DFT results

crystal	space group	system	expt.	functional	remark	result
ordered Hf₀.₅Zr₀.₅O₂	P2₁	-	-	DFT-PBE	-	cell length a 5.172 Å; length of lattice vector b 5.223 Å; c lattice constant 5.352 Å; calculated density 7.777 g/cm³; mean nearest-neighbour distance 2.092 Å; cell angle beta (conventional cell) 99.71 °
Zn₂SnGeN₄	Pc	neutral vacant Zn site (site 2 of 2), 32-atom cell	-	DFT-PBE	-	M_tot per cell 2 μ_B; largest local spin magnetic moment μ_spin 0.292 μ_B
scheelite-type ZrGeO₄	-	-	volume = 10.41 Å³/atom (diffraction)	revPBE	-	volume 11 Å3/atom
Pd₅Pt₃Se₈ (palladium platinum selenide)	P1	-	-	DFT (LDA)	doubtful: it includes the strain energy of another functional's geometry	E_mix (ref. PdSe and PtSe, both P42/m) -2.001 meV/atom
PtSeTe	P3m1	ultrathin sheet, 4 layers	-	DFT-r2SCAN	-	density of states N(E) averaged over approximately EF ± 0.2 eV 0.275 states/eV per atom
Si₂CN₄ (100)	Aea2	8.3 Å film	-	DFT-PBE	-	CBM depth below vacuum 2.7 eV
In₂SSe₂	Cm	-	-	PBE+D3(BJ)	-	heat of formation -0.5 eV/atom
IrNiGe₂ (iridium nickel germanide)	P2₁/m	(010)-oriented surface, 5.4 Å film	-	DFT-PBE	-	vacuum work function 4.7 eV
NbW2CN2	P-6m2	(11-20) surface, 8.7 Å film	-	DFT (LDA)	-	mean nearest-neighbour distance 2.107 Å; film thickness t from the outermost nuclear positions 7.108 Å; shortest interatomic contact 2.013 Å
Si₅CGe₄	R3m	-	-	PET-OMAD-S (machine-learned potential)	-	heat of formation 0.2 eV/atom
CdSbS2Cl	Pnma	(001) surface, 6.4 Å film	-	DFT (LDA)	-	CBM depth below vacuum 4.6 eV
ordered W₀.₅Mo₀.₅ (010)	Cmmm	4.4 Å film	-	DFT-PBEsol	-	specific surface energy 3.2 J/m2
HgS (mercury sulfide)	P6₃mc	As on the S site (site 1 of 2), under +0.75% of biaxial strain in the (0001) plane, 1 in 16	-	DFT-PBEsol	-	substitutional energy 1.2 eV
Sn3Ge4Si3	Cm	-	-	DFT-PBE	-	heat of formation 0.1 eV/atom
fcc Ti (111)	-	14.2 Å film	Ti (P63/mmc): mean surface energy = 1.7 J/m²	DFT-PBE	-	specific surface energy 1.8 J/m2
intermetallic Mn₂Al₅ (100)	P4/mbm	13.2 Å film	-	DFT-PBEsol	-	magnetic moment per atom 0.6 Bohr magnetons per atom